| formula | symmetry | system | theory | result | lab value |
|---|---|---|---|---|---|
| 2H-GaAs | - | +1.5% [0001] uniaxial strain | DFT (PBEsol) | unit-cell parameter a 4.000 Å; unit-cell edge length c 6.706 Å; density ρ 5.168 g/cm^3; average nearest-neighbor distance 2.464 Å; minimum distance from As to its nearest neighbors 2.464 Å; longest As bond length in the first coordination shell 2.494 Å | unstrained GaAs (P63mc): a = 3.989, c = 6.564 Å (powder); unstrained GaAs (zincblende, F-43m): density 5.32 g/cm³ (300 K) |
| ordered GaP0.25As0.75 | No. 38 | - | DFT (PBE) | unit-cell parameter a 4.023 Å; unit-cell edge length b 8.043 Å; unit-cell edge length c 11.36 Å; density ρ 4.830 g/cm^3; average nearest-neighbor distance 2.439 Å | - |
| intermetallic Ti2NbMo3 | No. 65 | - | DFT (PBEsol) | unit-cell parameter a 3.168 Å; unit-cell edge length b 4.572 Å; unit-cell edge length c 13.01 Å; density ρ 8.401 g/cm^3; average nearest-neighbor distance 2.669 Å; minimum distance from Ti to its nearest neighbors 2.645 Å | - |
| ordered Zr1.5Ti0.5NbN3 | No. 6 | +2% [100] uniaxial strain | DFT (PBE) | unit-cell parameter a 5.607 Å; unit-cell edge length b 3.152 Å; unit-cell edge length c 7.741 Å; density ρ 7.178 g/cm^3; average nearest-neighbor distance 2.205 Å; minimum distance from N to its nearest neighbors 2.154 Å | - |
| ordered Al0.125In0.125Ga0.75Sb | No. 216 | under an applied pressure of 1 GPa | r2SCAN meta-GGA | unit-cell parameter a 12.31 Å; density ρ 5.456 g/cm^3; average nearest-neighbor distance 2.655 Å; minimum distance from Al to its nearest neighbors 2.672 Å; longest Al bond length in the first coordination shell 2.672 Å; volumetric change -1.797 % | - |
| Hg2SeTe | P3m1 | -2.4% uniaxial strain along [11-20] | DFT (PBEsol) | unit-cell parameter a 4.493 Å; unit-cell edge length c 7.371 Å; density ρ 7.982 g/cm^3; average nearest-neighbor distance 2.693 Å; minimum distance from Te to its nearest neighbors 2.787 Å; longest Te bond length in the first coordination shell 2.826 Å | - |
| PtSn2S4Se2 | No. 156 | under an applied pressure of 2 GPa | PBE+D3(BJ) | unit-cell parameter a 3.684 Å; unit-cell edge length c 15.75 Å; density ρ 6.445 g/cm^3; average nearest-neighbor distance 2.547 Å; minimum distance from Sn to its nearest neighbors 2.573 Å; longest Sn bond length in the first coordination shell 2.671 Å | - |
| MnFeNi2 | Imm2 | +0.5% biaxial strain in the (100) plane | DFT (PBEsol) | unit-cell parameter a 3.469 Å; unit-cell edge length b 3.505 Å; unit-cell edge length c 7.030 Å; density ρ 8.865 g/cm^3; average nearest-neighbor distance 2.454 Å; minimum distance from Mn to its nearest neighbors 2.442 Å | - |
| Cr2SiO4 | No. 70 | -3% [001] uniaxial strain | DFT (PBE) | unit-cell parameter a 5.813 Å; unit-cell edge length b 10.20 Å; unit-cell edge length c 10.74 Å; density ρ 4.089 g/cm^3; average nearest-neighbor distance 1.738 Å; minimum distance from Si to its nearest neighbors 1.646 Å | Cr2SiO4 (Fddd): a = 5.7, b = 9.585, c = 11.165 Å (diffraction, on the paper's own axes) |
| FeNa2P2O7 | No. 113 | - | PBE+U | unit-cell parameter a 8.016 Å; unit-cell edge length c 5.108 Å | - |
| TiSO5 | Pnma | +1.6% biaxial strain in the (100) plane | DFT (PBE) | unit-cell parameter a 11.08 Å; unit-cell edge length b 5.389 Å; unit-cell edge length c 6.756 Å; density ρ 2.633 g/cm^3; average nearest-neighbor distance 1.572 Å; minimum distance from S to its nearest neighbors 1.466 Å | TiSO5 (Pnma): a = 10.953, b = 5.152, c = 6.426 Å (298 K, diffraction, on the paper's own axes); unstrained TiSO5 (phase not stated): density 2.96 g/cm³ |
| ordered InGa0.5Al0.5O3 | No. 146 | +1% [0001] uniaxial strain | DFT (PBE) | unit-cell parameter a 5.255 Å; unit-cell edge length c 13.94 Å; density ρ 6.313 g/cm^3; average nearest-neighbor distance 1.977 Å; minimum distance from O to its nearest neighbors 1.907 Å; longest O bond length in the first coordination shell 2.289 Å | - |
| ordered ZnS0.625Se0.375 | No. 156 | biaxially strained by -1% in the (0001) plane | r2SCAN meta-GGA | unit-cell parameter a 3.841 Å; unit-cell edge length c 25.59 Å; density ρ 4.676 g/cm^3; average nearest-neighbor distance 2.350 Å; minimum distance from Zn to its nearest neighbors 2.321 Å; longest Zn bond length in the first coordination shell 2.453 Å | - |
| PtGe2 | Pnnm | - | DFT (PBE) | unit-cell parameter a 5.830 Å; unit-cell edge length b 6.267 Å; unit-cell edge length c 2.991 Å; density ρ 10.34 g/cm^3; average nearest-neighbor distance 2.533 Å; minimum distance from Ge to its nearest neighbors 2.533 Å | a = 5.779, b = 6.197, c = 2.914 Å (diffraction, on the paper's own axes) |
| Si2CGe | No. 160 | - | DFT (PBE) | unit-cell parameter a 3.459 Å; unit-cell edge length c 17.95 Å; density ρ 3.772 g/cm^3; average nearest-neighbor distance 2.050 Å; minimum distance from Si to its nearest neighbors 1.918 Å; longest Si bond length in the first coordination shell 2.068 Å | - |
| Ge2CO2 | No. 119 | - | PBE+D3(BJ) | unit-cell parameter a 3.131 Å; unit-cell edge length c 12.41 Å; density ρ 5.168 g/cm^3; average nearest-neighbor distance 1.846 Å | - |
| intermetallic Co2Ni | No. 164 | - | r2SCAN meta-GGA | unit-cell parameter a 2.464 Å; unit-cell edge length c 6.062 Å; density ρ 9.202 g/cm^3; average nearest-neighbor distance 2.452 Å | - |
| thortveitite-type Cd2As2O7 | - | -2.4% [001] uniaxial strain | DFT (PBEsol) | unit-cell parameter a 7.031 Å; unit-cell edge length b 9.215 Å; unit-cell edge length c 4.788 Å; density ρ 5.318 g/cm^3; average nearest-neighbor distance 1.799 Å; minimum distance from Cd to its nearest neighbors 2.236 Å | Cd2As2O7 (C2/m): a = 6.945, b = 9.037, c = 4.853 Å (X-ray diffraction, on the paper's own axes) |
| lead zirconium tin oxide (Pb2ZrSnO6) | No. 8 | biaxially strained by +2.4% in the (001) plane | DFT (PBEsol) | unit-cell parameter a 8.474 Å; unit-cell edge length b 8.400 Å; unit-cell edge length c 4.081 Å; density ρ 8.236 g/cm^3; average nearest-neighbor distance 2.113 Å; minimum distance from O to its nearest neighbors 1.990 Å | - |
| GaInNAs | No. 156 | - | DFT (PBE) | unit-cell parameter a 3.697 Å; unit-cell edge length c 6.639 Å; density ρ 5.778 g/cm^3; average nearest-neighbor distance 2.275 Å | - |
| europium iron gallium carbide (Eu2Fe15Ga2C3) | No. 166 | - | PBE+U | unit-cell parameter a 8.785 Å; unit-cell edge length c 12.54 Å | - |
| ordered Sc0.25In0.25Al0.5N | No. 10 | biaxially strained by -2% in the (001) plane | DFT (PBE) | unit-cell parameter a 5.187 Å; unit-cell edge length b 3.023 Å; unit-cell edge length c 5.393 Å; density ρ 5.593 g/cm^3; average nearest-neighbor distance 2.100 Å; minimum distance from Al to its nearest neighbors 2.054 Å | - |
| AlB5N6 | No. 156 | +2% [1-100] uniaxial strain | DFT (PBE) | unit-cell parameter a 2.691 Å; unit-cell edge length c 13.19 Å; density ρ 3.352 g/cm^3; average nearest-neighbor distance 1.582 Å; minimum distance from Al to its nearest neighbors 1.747 Å; longest Al bond length in the first coordination shell 1.908 Å | - |
| intermetallic CoIn2 | No. 15 | - | DFT (PBEsol) | unit-cell parameter a 5.147 Å; unit-cell edge length b 9.362 Å; unit-cell edge length c 9.139 Å; density ρ 9.066 g/cm^3; average nearest-neighbor distance 2.643 Å; lattice angle β of the conventional cell 106.2 degrees | a = 9.337, b = 5.269, c = 10.008 Å (X-ray diffraction, on the paper's own axes); CoIn2 (CuMg2 type, Fddd): density 8.68 g/cm³ |
| intermetallic AlNi | No. 166 | biaxially strained by +4.5% in the (0001) plane | DFT (PBEsol) | unit-cell parameter a 2.823 Å; unit-cell edge length c 11.30 Å; density ρ 5.471 g/cm^3; average nearest-neighbor distance 2.491 Å; minimum distance from Al to its nearest neighbors 2.491 Å; longest Al bond length in the first coordination shell 2.823 Å | unstrained AlNi (Pm-3m): density 5.86 g/cm³ |
| beta-GaS | No. 194 | - | PBE+D3(BJ) | unit-cell parameter a 3.607 Å; unit-cell edge length c 15.47 Å; density ρ 3.879 g/cm^3; average nearest-neighbor distance 2.355 Å | a = 3.59 Å, density 3.75 g/cm³ (hexagonal) |
| ordered In0.5Ga0.5P | No. 156 | biaxially strained by +1.2% in the (0001) plane | DFT (PBEsol) | unit-cell parameter a 4.034 Å; unit-cell edge length c 6.558 Å; density ρ 4.429 g/cm^3; average nearest-neighbor distance 2.416 Å; minimum distance from P to its nearest neighbors 2.361 Å; longest P bond length in the first coordination shell 2.549 Å | - |
| lutetium scandium tantalum selenide (LuScTa2Se8) | No. 8 | biaxially strained by +3% in the (010) plane | DFT (PBE) | unit-cell parameter a 19.88 Å; unit-cell edge length b 4.931 Å; unit-cell edge length c 7.059 Å; density ρ 5.834 g/cm^3; average nearest-neighbor distance 2.529 Å; minimum distance from Se to its nearest neighbors 2.338 Å | - |
| TiSi2O6 | No. 21 | biaxially strained by -2% in the (001) plane | DFT (PBE) | unit-cell parameter a 5.075 Å; unit-cell edge length b 9.302 Å; unit-cell edge length c 5.999 Å; density ρ 2.346 g/cm^3; average nearest-neighbor distance 1.645 Å; minimum distance from Si to its nearest neighbors 1.619 Å | - |
| InAl2P3 | P3m1 | -3.6% biaxial strain in the (0001) plane | DFT (PBEsol) | unit-cell parameter a 3.819 Å; unit-cell edge length c 9.930 Å; density ρ 3.465 g/cm^3; average nearest-neighbor distance 2.364 Å; minimum distance from Al to its nearest neighbors 2.343 Å; longest Al bond length in the first coordination shell 2.365 Å | - |
| Ba2ZrSnO6 | Fm-3m | -0.75% uniaxial strain along [111] | DFT (PBE) | unit-cell parameter a 8.396 Å; density ρ 6.517 g/cm^3; average nearest-neighbor distance 2.268 Å; minimum distance from Ba to its nearest neighbors 2.957 Å; longest Ba bond length in the first coordination shell 2.978 Å; average transverse strain 0.187 % | - |
| ordered Ta0.5Nb0.5O2 | No. 65 | under an applied pressure of 3 GPa | DFT (PBEsol) | unit-cell parameter a 6.947 Å; unit-cell edge length b 6.956 Å; unit-cell edge length c 2.867 Å; density ρ 8.098 g/cm^3; average nearest-neighbor distance 2.003 Å; minimum distance from O to its nearest neighbors 1.990 Å | - |